Computed values

crystal, symmetry, case, theory, remark, result, lab value
Heusler ZrCo2Sn, -, "(110) surface plane, d_slab = 8.8 Å", DFT-PBEsol, -, vacuum work function 4.0 eV, -
ScAlN2, R-3m, "Si-on-Al substitution (Si_{Al}), 1/8 substitution", DFT (LDA), -, calculated largest energy gap near the Fermi level 0.311 eV; calculated HOMO-LUMO gap 0.000 eV, -
NiSi, Pmmn, "(110) surface, 4.4 Å film", DFT-PBEsol, -, vacuum work function 5.0 eV, NiSi (Pnma): work function 4.84 eV (approximate value)
CaHfPt2, Amm2, -, DFT-PBEsol, -, density of states within about 0.2 eV of the Fermi energy 0.495 states/eV per atom; Fermi velocity averaged over the Fermi surface 4.659 10⁵ m/s, -
RbBr, Immm, "Sr-on-Rb substitution (Sr_{Rb}), 25% Sr-doped, under +3% (110) epitaxial strain", DFT-PBE, doubtful, cell parameter a 4.901 Å; change in average atomic volume 1.046 %, -
ScGe, Cmcm, "(010) surface plane, d_slab = 10.0 Å", DFT-PBE, -, vacuum work function 2.8 eV, -
Al5InP4As2, Cm, -, PBE+D3(BJ)+SOC, doubtful: it includes the strain energy of another functional's geometry, In3P2As–Al3P2As mixing energy (Cm endmembers as reference) 14.02 meV atom⁻¹, -
In2AlPSb2, P3m1, "(11-20) surface plane, d_slab = 6.5 Å", DFT-PBEsol, -, mean nearest-neighbour distance 2.606 Å; height difference between the highest and lowest nuclei in the film 5.243 Å; shortest interatomic distance d_min 2.375 Å, -
TaNbAsP, Imm2, "(010) surface plane, d_slab = 5.1 Å", optB88-vdW, -, calculated VBM–CBM gap 0.0 eV, -
Cr, Im-3m, "(001) surface, 9.8 Å film", vdW-DF2, doubtful: it includes the strain energy of another functional's geometry, surface energy σ 2.4 J m-2, "Cr (bcc, Im-3m): mean surface energy 2.2 J/m²"
MnP-type PdGe, Pnma, -, DFT-PBEsol, -, cell parameter a 5.716 Å; unit-cell edge length b 3.570 Å; lattice constant c 6.203 Å; density 9.396 g/cm^3; mean nearest-neighbour distance 2.483 Å; shortest interatomic distance d_min 2.483 Å, "a = 5.782, b = 3.481, c = 6.259 Å (on the paper's own axes)"
AlIn2GaSe4, -, sheet, AM05, -, CBM effective mass 0.19 m_0, -